DFT results

[DFT-PBEsol] BePbF6 [R-3, No. 148]: volume = 11.6 Å³ per atom
[DFT (r2SCAN)] Cu2LaCsS4 [Pc, No. 7]: volume = 23.2 Å³ per atom
[DFT (r2SCAN)] Cu5Sc3Lu2Ge5 [R3m, No. 160]: volume = 17.1 Å³ per atom
[DFT (r2SCAN)] PtCo5 [P4/mmm, No. 123]: volume = 11.7 Å³ per atom
[r2SCAN+rVV10] Tl2Sn2Te3 [I213]: volume = 33.6 Å³ per atom
[DFT (r2SCAN)] Au3K2 [R-3m, No. 166]: volume = 27.1 Å³ per atom [expt.: Au3K2 (Immm): volume = 27.04 Å³/atom (diffraction)]
[DFT (r2SCAN)] TiNa2O2S [C2/c, No. 15]: volume = 17.1 Å³ per atom
[r2SCAN+U] Co5Li4O10 [C2/m, No. 12]: volume = 8.5 Å³ per atom
[r2SCAN+U] Li4Mn5O10 [C2/m]: volume = 9.4 Å³ per atom
[DFT-PBE] ZnNa2Si [Cmcm, No. 63]: volume = 23.1 Å³ per atom
[DFT (r2SCAN)] MgNaCsI4 [I-4, No. 82]: volume = 47.7 Å³ per atom
[PBE0] cubic perovskite HfSrO3: volume = 14.0 Å³ per atom
[DFT (r2SCAN)] GeTa3Se6 [P6322, No. 182], without spin polarization: volume = 22.3 Å³ per atom
[DFT (r2SCAN)] MoVCoO6 [P-421m, No. 113]: volume = 10.3 Å³ per atom
[DFT-PBE] SnCr2Mo3V4 [Cm, No. 8]: volume = 14.4 Å³ per atom
[DFT (r2SCAN)] In4Co2Hf3 [P-6, No. 174]: volume = 18.7 Å³ per atom